## RbCrS₂O₈ (space group P-3, #147), strained +1.2% in shear between [0001] and [1-100]
GGA-PBEsol results
magnetic moment: 0.25 μB/atom
experimental value: unstrained RbCrS2O8 (P-3): saturation moment per atom = 0.25 μB (powder, 1.8 K, magnetisation against field)

## PdNi5 (space group C2/m), spins ferromagnetic
r²SCAN results
magnetic moment: 0.68 μB/atom

## La₂NiVO₆ (space group R-3, #148), pressurized to 4.5 GPa
LDA results
magnetic moment: 0.10 μB/atom

## MnFeCo₃Pd₃ (space group P4mm, #99), at the lattice parameters of MnFeCo₃Ni₃
SCAN results
magnetic moment: 1.49 μB/atom

## Ni2Cu3 (space group Immm)
HISS results
remark: doubtful: the cell isn't fully relaxed
magnetic moment: 0.38 μB/atom

## Fe3Al (space group Fm-3m), -3.6% uniaxial strain along [111], other dimensions held
LDA results
magnetic moment: 0.76 μB/atom
experimental value: unstrained Fe3Al (Fm-3m): saturation moment per atom = 1.3 μB

## MnTeS₂ (space group R-3m, #166), under biaxial strain of +2% in the (0001) plane
r2SCAN-L results
magnetic moment: 0.53 μB/atom

## Ce2Pt4ZnSn3 (space group P-4m2), -2.25% biaxial strain in the (110) plane
GGA-PBEsol results
magnetic moment: 0.17 μB/atom

## Eu3Mg4Y (space group P4/mmm)
GGA-PBEsol results
magnetic moment: 2.69 μB/atom

## Fe6Si (space group R-3m), at 5 GPa
OFR2 results
magnetic moment: 1.73 μB/atom

## Zr3Fe2Ni (space group I4/mmm)
HSE results
magnetic moment: 0.40 μB/atom

## CaGd3Cd12 (space group P-6m2)
GGA-PBEsol results
magnetic moment: 1.38 μB/atom

## Ni9ZnSn2 (space group P4/mmm)
GGA-PBEsol results
magnetic moment: 0.12 μB/atom

## CrVZrN₃ (space group P3m1, #156), +1.5% (0001) biaxial strain, out-of-plane dimension fixed
OFR2 results
remark: doubtful
magnetic moment: 0.21 μB/atom

## Nb₂MnIr₃ (space group Cmmm, #65), parallel spin configuration
GGA-PBEsol results
magnetic moment: 0.15 μB/atom

## TiV₃Co₈ (space group P-4m2, #115), at the lattice parameters of TiV₃Cr₈
GGA-PBEsol results
magnetic moment: 0.56 μB/atom

## Co₄PdRu₃ (space group P-6m2, #187)
PBEsol+SOC results
remark: not the ground state
magnetic moment: 0.74 μB/atom

## BaEuCu₂Se₂F₂ (space group P4mm, #99)
mBEEF results
magnetic moment: 0.87 μB/atom

## V₂MnS₄Se₂ (space group P3m1, #156)
rMS-RPBEl results
magnetic moment: 0.45 μB/atom

## BaIrPtO₆ (space group P312, #149), +1% (0001) biaxial strain, out-of-plane dimension fixed
r²SCAN results
magnetic moment: 0.33 μB/atom

## Pt₂PdFe₉ (space group P4/mmm, #123)
TM results
magnetic moment: 2.10 μB/atom

## MnFeNi₄Ga₂ (space group P4/mmm, #123)
GGA-PBEsol results
magnetic moment: 0.91 μB/atom

## zircon-type gadolinium vanadate
MVS results
magnetic moment: 1.17 μB/atom

## NiRhF₆ (space group R-3, #148), at the lattice parameters of GeRhF₆
r²SCAN results
magnetic moment: 0.38 μB/atom